Calculated properties

* Al4Co4Rh2Ru2Ta3Ti (Fmm2, No. 42): PBEsol+DMFT largest lasting moment of a d shell in the paramagnet 0.609 μB, largest instantaneous moment of a d shell 1.550 μB, mass enhancement of the quasiparticles 1.782
* (010) CuNiRu surface (Imm2, No. 44), 3.6 Å film: LDA net magnetic moment 0.29 μB/atom
* O2S3SeTe2Zn8 (Pmm2, No. 25): PBEsol volume 19.5 Å³/atom
* Cr7Ge (Im-3m, No. 229), far pair: WC (remark: doubtful) density of states within about 0.4 eV of the Fermi level 0.806 states/eV per atom, spin polarisation near the Fermi level -21.59 %, net spin moment of the cell 4.41 μB, largest spin moment on one atom 1.072 μB
* rubidium tetrachloroaurate(III) (RbAuCl4) (C2/c, No. 15): HSE06 computed widest gap near the Fermi level 3.358 eV, computed gap between filled and empty levels 3.358 eV; vs experimental value: optical gap = 2.37 eV (layered ABX4 type, monoclinic, powder absorption spectroscopy)
* (11-20) Ir3Si2 surface (P-3m1, No. 164), 4.0 Å film: PBEsol density of states within about 0.2 eV of the Fermi level 1.013 states/eV per atom
* Cu2RuW (P4/mmm, No. 123): PBEsol bulk modulus 248 GPa
* hafnium germanate (HfGeO4) (I41/a, No. 88), Ru dopant on a Hf site, 12.5% Ru: PBEsol computed gap between filled and empty levels 0.288 eV
* IrNiSe4 (C2/m, No. 12), neutral missing Se atom (next to 2 Ir and 1 Ni), 36-atom cell: N12 density of states within about 0.4 eV of the Fermi level 0.484 states/eV per atom
* 1T-platinum disulphide (P-3m1, No. 164), Ta dopant on a Pt site, 1 in 9: r2SCAN+rVV10 net spin moment of the cell 1.001 μB, largest spin moment on one atom 0.323 μB
* Na2Se4TaV (P-6m2, No. 187), I dopant on a Se site (3-fold site), 1 in 16: LAK largest spin moment on one atom 2.086 μB
* ScSe8Zr4 (R-3m, No. 166), neutral interstitial C atom, 26-atom cell: r2SCAN largest shift of a host atom 0.935 Å
* CdSn2Te3 (I4/mmm, No. 139): HSE06 density of states within about 0.4 eV of the Fermi level 0.142 states/eV per atom
* Zr7C3N4 (Cm), neutral C vacancy (site 1 of 3), 42-atom cell, from the pure elements: PET-OMat-S (machine-learned potential) formation energy 1.43 eV
* ordered GaAs0.375Sb0.625 (Amm2, No. 38), Te dopant on a Sb site (site 3 of 4), 1 in 10: PET-OMat-S+D3(BJ) (machine-learned potential) substitution energy -0.13 eV
* ordered Mg0.75Cd0.125Zn0.125O (C2/m, No. 12), N dopant on an O site (site 3 of 4), 6.25% N: r2SCAN net spin moment of the cell 1 μB, largest spin moment on one atom 0.608 μB